Computed values

| Crystal | Space group | Case | expt. | Theory | Remark | Result |
|---|---|---|---|---|---|---|
| RbAu2AsSe4 | I222 | at 1.5 GPa | - | r2SCAN | - | calculated minimum direct band gap 0.554 eV |
| rhombohedral Al1 As1 Cd1 S1 | No. 160 | - | - | HSE06 | - | calculated minimum direct band gap 2.156 eV |
| rhombohedral Be1 Te2 Zn1 | No. 160 | under biaxial strain of +2.4% in the (0001) plane, other dimensions fixed | - | PBEsol+D3(BJ) | - | calculated minimum direct band gap 1.979 eV |
| monoclinic Pt2 S2 Se4 Zr1 | No. 12 | at the lattice parameters of ZrSn$_2$S$_2$Se$_4$ | - | LDA | - | calculated minimum direct band gap 0.702 eV |
| orthorhombic B2 Fe1 | No. 62 | at p = 10 GPa | - | HSE06 | - | calculated minimum direct band gap 1.454 eV |
| trigonal Hg1 Pb2 S1 Se2 | No. 156 | at the lattice parameters of Cd$_2$HgSSe$_2$ | - | HISS+SOC | doubtful: a control may not isolate what it is meant to, or may not be quite as described | calculated minimum direct band gap 0.912 eV |
| orthorhombic Ag3 P1 S4 | No. 31 | +1% equibiaxial strain in (001) | unstrained Ag3 P1 S4 (Pmn21): optical gap = 2.43 eV (at room temperature, by diffuse reflectance) | HSE06 | - | calculated minimum direct band gap 2.196 eV; energy relative to the unstrained structure 0.985 meV/atom; mean in-plane stress (negative in compression) 0.718 GPa |
| rhombohedral Al1 In2 N5 Sc2 | No. 160 | at the lattice parameters of Y$_2$Sc$_2$AlN$_5$ | - | HSE06 | - | calculated minimum direct band gap 2.458 eV |
| bcc SF$_6$ | No. 229 | at p = 8 GPa | - | HSE06+D3 | - | calculated minimum direct band gap 9.610 eV |
| FeSi-type RuSi | P213 | - | band gap = 0.31 eV (activated resistivity) | HSE06 | - | calculated minimum direct band gap 0.875 eV |
| orthorhombic Ge1 Hf2 O8 Sn1 | No. 65 | - | - | DSH | - | calculated minimum direct band gap 4.800 eV |
| trigonal Br1 Cs3 F2 | No. 164 | -4.5% equibiaxial strain in (10$\bar{1}$0) | - | PBEsol+D3 | - | calculated minimum direct band gap 4.471 eV |
| K3Sr3P2Sb | P-62m | - | - | HSE06 | - | calculated minimum direct band gap 0.911 eV |
| AsOF | P-1 | at 2 GPa | - | PBEsol+D3 | - | calculated minimum direct band gap 3.359 eV |
| Ga3BN3P | P3m1 | - | - | HSE06 | - | calculated minimum direct band gap 1.369 eV |
| RbLaS2 | R3m | on the lattice of CsLaS2 | - | HSE06 | - | calculated minimum direct band gap 3.813 eV |
| orthorhombic Hg1 Se3 Te1 Zn3 | No. 25 | - | - | HISS | - | calculated minimum direct band gap 1.688 eV; directional harmonic mean hole mass ⟨1/m$_h$*⟩⁻¹ 0.264 m_0 |
| monoclinic Mg1 Se4 Zn3 | No. 6 | - | - | evGW@r²SCAN | - | calculated minimum direct band gap 3.320 eV |
| BeCd2Zn2Te5 | Imm2 | - | - | HISS | - | calculated minimum direct band gap 2.434 eV |
| orthorhombic Li2 O3 Ti1 | No. 44 | - | - | optB88-vdW | - | calculated minimum direct band gap 2.800 eV |
| rhombohedral Al7 As5 Bi3 In1 | No. 160 | at the lattice parameters of InAl$_7$As$_5$Sb$_3$ | - | HSE06 | - | calculated minimum direct band gap 0.600 eV |
| orthorhombic O3 Pt1 Sr1 | No. 74 | - | - | evGW@r²SCAN | - | calculated minimum direct band gap 1.340 eV |
| monoclinic Nb1 O4 Tl1 | No. 13 | - | - | evGW0@r²SCAN | - | calculated minimum direct band gap 3.837 eV |
| rhombohedral Al3 As2 In1 Sb2 | No. 160 | at p = 3 GPa | - | HSE06 | - | calculated minimum direct band gap 1.284 eV |